First-principles data

r2SCAN meta-GGA gives the potassium chromium chloride K$_2$CrCl$_4$ (Cmce) a net magnetization of 0.6 μB per atom. DFT (PBE) gives ZrI4 (P2/m) a density of 4.20 g cm⁻³, an E$_{compound}$ − E$_{competing}$ phases of 60 meV/atom and a cohesive energy (E$_{coh}$) of 3.17 eV/atom. Measurements on ZrI4 (phase not stated) find a density of 4.793 g/cm³ and a cohesive energy of 3.13 eV per atom (heats of formation). r²SCAN+rVV10 gives rock-salt TlBr (Fm-3m) a computed lowest direct bandgap of 2.29 eV. Experimentally, TlBr (Pm-3m) has a smallest direct gap of 3.05 eV (optical). r2SCAN meta-GGA predicts that YPtSn (P-62m) has an incompressibility of 119 GPa.